Within HSE06@PBE, gallium aluminum arsenide (GaAlAs₂) (P3m1, trigonal) (lattice fixed to that of GaAlP₂) is found to have a calculated direct band gap of 2.073 eV. Within GW (G0W0 from PBE), cubic CsGeI3 (Pm-3m) is found to have a calculated direct band gap of 0.959 eV. Experiment gives CsGeI3 (R3m) a band gap of 1.6 eV. Within PBE0, Sc2YGaSiO8 (Cm) is found to have a calculated direct band gap of 6.037 eV. Within GW (G0W0 from PBE), 2H-GaAs is found to have a calculated direct band gap of 0.865 eV. Experimentally, GaAs (zincblende, F-43m) has a band gap of 1.4 eV. h-BN (P6₃/mmc, hexagonal) ((0001) in-plane biaxial strain of +0.75%) was studied in HSE06@PBE, where its calculated direct band gap equals 4.781 eV. When BN (hexagonal (h-BN), P63/mmc) is measured, the smallest direct gap is 6.4 eV (film, 300 K, photocurrent spectroscopy). cadmium zinc selenide (Cd₂ZnSe₃) (I4̄m2, tetragonal) ((001) in-plane biaxial strain of +1%) was studied in HSE06@PBE, where its calculated direct band gap equals 1.531 eV. Experimentally, unstrained Cd2ZnSe3 (alloy, P63mc) has a band gap of 1.99 eV (295 K, photoluminescence). Within PBE0@PBE, gamma-Li₃AsO₄ is found to have a calculated direct band gap of 6.825 eV. Within HSE06@PBE, Sn₃PO₄F₃ (R3, rhombohedral) ((0001) in-plane biaxial strain of -1%) is found to have a calculated direct band gap of 4.963 eV. As measured, Sn3PO4F3 (R3) has an optical gap of 4.31 eV (at room temperature, by diffuse reflectance, on a powder). scandium indium nitride (Sc₄InN₅) (R3̄m, rhombohedral) ((0001)-plane biaxial strain: +1.6%, cell clamped out of plane) was studied in BLYP, where its calculated direct band gap equals 1.601 eV. Na₃PS₄ (P4̄2₁c, tetragonal) (at 6 GPa) was studied in TASK, where its calculated direct band gap equals 2.977 eV. In the lab, Na3PS4 (P-421c) at ambient pressure shows a band gap of 4.05 eV (powder, UV-vis diffuse reflectance). Within PBEsol, AuSbSSe (R3m, rhombohedral) (at 1 GPa) is found to have a calculated direct band gap of 1.447 eV. HfSi₅C₆ (Pm, monoclinic) was studied in PBE, where its calculated direct band gap equals 1.514 eV. Within HSE06@PBE, cubic K2SnCl6 (Fm-3m) is found to have a calculated direct band gap of 3.733 eV. Within HSE06, cubic ZnTe ((111) in-plane biaxial strain of +2%) is found to have a calculated direct band gap of 1.567 eV. When unstrained ZnTe (zincblende, F-43m) is measured, the band gap is 2.3 eV. LaNbO4 (P-4m2) (on the lattice of YNbO4) was studied in HSE06, where its calculated direct band gap equals 2.886 eV. Experimentally, unstrained LaNbO4 (monoclinic fergusonite, C2/c) has a band gap of 4.35 eV (powder, UV-vis diffuse reflectance). Within AM05, sodium lithium copper oxide (NaLi₂CuO₂) (I4mm, tetragonal) is found to have a calculated direct band gap of 2.856 eV.